Computed values

hexagonal ordered InSb0.5As0.5 (P-6m2, no. 187) (at a pressure of 3 GPa) was studied in PET-MAD-S 1.6 (machine-learned potential), where its volume equals 25 Å³/atom.
Within PET-OMat-S (machine-learned potential), tetragonal PtFe2CoNi (P4mm, no. 99) is found to have an elastic constant C44 of 103.4 GPa, a Poisson's ratio (Hill average) of 0.349, a longitudinal speed of sound in a polycrystal of 4.812 km/s, a transverse speed of sound in a polycrystal of 2.320 km/s and an elastic Debye temperature of 336.2 K.
Within rVV10, monoclinic C7H5F2NO (P2_1, no. 4) (at a pressure of 6 GPa) is found to have a volume of 8 Å³/atom. As measured, C7H5F2NO (P21) at ambient pressure has a volume of 10.34 Å³/atom (123 K, diffraction).
Within r2SCAN+D3(BJ), hexagonal RuI3 (P6_3/mcm, no. 193) (under +1.5% shear between [0001] and [1-100]) is found to have a computed band gap of 0.0 eV.
Within DFT (r2SCAN), a 2D sheet of HfSn2Se6 is found to have an ionization energy of 6.2 eV.
cubic ReFeRhGe (F-43m, no. 216) was studied in MACE-MPA-0 (machine-learned potential) (remark: without LO-TO splitting), where its highest zone-center phonon frequency equals 172 cm-1.
monoclinic Hf2O3 (C2/m, no. 12) (+1.5% uniaxial deformation along [010]) was studied in DFT (r2SCAN), where its volume equals 13 Å³/atom.
Mn2AlB2 MAB phase (Cmmm) (spins 120° spiral) was studied in DFT (LDA), where its net magnetic moment equals 0.0 μB/atom.